- Pb4(BO3)2(SO4) (P21/c): BLYP (remark: it relaxed far from the starting structure) average volume per atom 16.4 Å³ per atom [experimental value: volume = 14.55 Å³/atom (294 K, diffraction)]
- tungsten tetraboride (WB4) (P63/mmc, #194): vdW-DF3-opt2 average volume per atom 8.3 Å³ per atom
- CaCu5-type LaNi5 (P6/mmm): MS2 average volume per atom 13.8 Å³ per atom [experimental value: volume = 14.42 Å³/atom (diffraction)]
- Nb2C (Pnma): PET-OMATPES (a learned potential that was trained on r2SCAN), at its own relaxed structure and not DFT's average volume per atom 14.2 Å³ per atom
- A15 Nb3Ir: vdW-DF-cx average volume per atom 16.8 Å³ per atom [experimental value: volume = 16.92 Å³/atom (diffraction)]
- FeI2 (P-3m1): optB88-vdW average volume per atom 31.0 Å³ per atom
- molybdenum antimonide (Mo3Sb7) (Im-3m, #229): r2SCAN meta-GGA average volume per atom 22.3 Å³ per atom
- distorted inverse spinel lithium copper vanadate: DFT-LDA average volume per atom 9.6 Å³ per atom [experimental value: volume = 10.26 Å³/atom (diffraction)]
- fluorite-type SrCl2 (Fm-3m): r2SCAN-L average volume per atom 28.1 Å³ per atom [experimental value: volume = 28.30 Å³/atom (diffraction)]
- TaMn2 (P63/mmc, #194): revPBE+D3 average volume per atom 12.8 Å³ per atom [experimental value: volume = 13.26 Å³/atom (diffraction)]
- rutile iridium oxide: PBE+D3 average volume per atom 10.7 Å³ per atom [experimental value: volume = 10.68 Å³/atom (diffraction)]
- CeCu2Si2 (I4/mmm): BEEF-vdW average volume per atom 16.7 Å³ per atom [experimental value: volume = 16.59 Å³/atom (198 K, diffraction)]
- CaV2O6 (C2/m): DFT (PBE) (remark: it relaxed far from the starting structure) average volume per atom 15.7 Å³ per atom
- thio-LISICON Li4GeS4: MS2 average volume per atom 18.3 Å³ per atom [experimental value: volume = 18.59 Å³/atom (diffraction)]
- manganese germanium diphosphide (MnGeP2) (I-42d, #122): r2SCAN meta-GGA average volume per atom 20.6 Å³ per atom
- Mn5Si3-type Zr5Si3: vdW-DF-cx average volume per atom 18.9 Å³ per atom [experimental value: volume = 18.71 Å³/atom (diffraction)]
- diamond (carbon): r2SCAN meta-GGA average volume per atom 5.6 Å³ per atom [experimental value: volume = 5.67 Å³/atom (323 K, diffraction)]
- antigorite m = 17 (Mg48Si34O85(OH)62): RPBE average volume per atom 11.0 Å³ per atom
- wurtzite-derived zinc silicon nitride: r2SCAN+rVV10 average volume per atom 10.2 Å³ per atom
- palladium thiophosphate (Pd3P2S8) (P-3m1, #164): r2SCAN+D3 average volume per atom 22.8 Å³ per atom [experimental value: volume = 22.54 Å³/atom (diffraction)]
- chalcopyrite AgGaS2 (I-42d): optB88-vdW average volume per atom 22.0 Å³ per atom [experimental value: volume = 21.30 Å³/atom (diffraction)]
- pyrite-type platinum diarsenide: rVV10 average volume per atom 19.3 Å³ per atom [experimental value: volume = 17.71 Å³/atom (diffraction)]
- alpha-dysprosium: r2SCAN meta-GGA average volume per atom 32.4 Å³ per atom [experimental value: volume = 31.53 Å³/atom (49 K, diffraction)]
- trirutile nickel tantalate: optB86b-vdW average volume per atom 11.4 Å³ per atom [experimental value: volume = 11.33 Å³/atom (diffraction)]
- B19 TiPd: PBE+D3 average volume per atom 15.1 Å³ per atom [experimental value: TiPd (Pm-3m): volume = 16.08 Å³/atom (diffraction)]
- lithium nitride (Li3N) (P6/mmm, #191): HSEsol average volume per atom 10.6 Å³ per atom [experimental value: volume = 11.36 Å³/atom (diffraction)]
- Sr2CuO2Br2 (I4/mmm, #139): r2SCAN meta-GGA average volume per atom 20.3 Å³ per atom [experimental value: volume = 19.50 Å³/atom (diffraction)]
- β-ruthenium tetraphosphide: DFT (PBE) average volume per atom 15.8 Å³ per atom [experimental value: volume = 15.44 Å³/atom (diffraction)]
- Ag2MoI4O14 (C2/c, #15): DFT-LDA average volume per atom 13.2 Å³ per atom [experimental value: volume = 14.80 Å³/atom (293 K, diffraction)]
- rutile nickel fluoride (P42/mnm, #136): DFT (PBEsol) average volume per atom 10.9 Å³ per atom [experimental value: volume = 11.11 Å³/atom (diffraction)]
- β-alumina (NaAl11O17): vdW-DF2 average volume per atom 11.2 Å³ per atom [experimental value: volume = 10.53 Å³/atom (diffraction)]
- lithium metasilicate (Li2SiO3) (Cmc21, #36): rVV10 average volume per atom 10.0 Å³ per atom [experimental value: volume = 9.83 Å³/atom (298 K, diffraction)]